Task: estimate the MACE-MPA-0 (machine-learned potential) result for trigonal Ru₂RhNi (space group P3m1).
Answer: incompressibility 265 GPa

Task: estimate the PBEsol result for trigonal Y₃AgIr₂ (space group P3̄m1).
Answer: incompressibility 120 GPa

Q: What does r2SCAN give for tetragonal IrCuAl₂ (space group P4/mmm)?
A: The incompressibility is 184 GPa.

Task: estimate the PBEsol result for CuAl2 (space group Cmcm).
Answer: incompressibility 106 GPa
Experimentally, CuAl2 (I4/mcm) has a bulk modulus of 113.4 GPa (4.2 K, ultrasonic pulse-echo).

Q: What does PBE+D3(BJ) give for orthorhombic SiC (silicon carbide) (space group Cmmm)?
A: The incompressibility is 119 GPa.
Experimentally, SiC (β (cubic), F-43m) has a bulk modulus of 224 GPa.

Task: estimate the r2SCAN result for cubic Laves phase LaRh₂.
Answer: incompressibility 146 GPa

Q: What does PBEsol give for rhombohedral KO₃Nb?
A: The incompressibility is 134 GPa.
When KO3Nb (Amm2) is measured, the bulk modulus is 142 GPa (high-pressure X-ray diffraction).

Q: What does PBE give for tetragonal ordered Al₀.₅In₀.₅P (space group P4̄m2)?
A: The incompressibility is 71 GPa.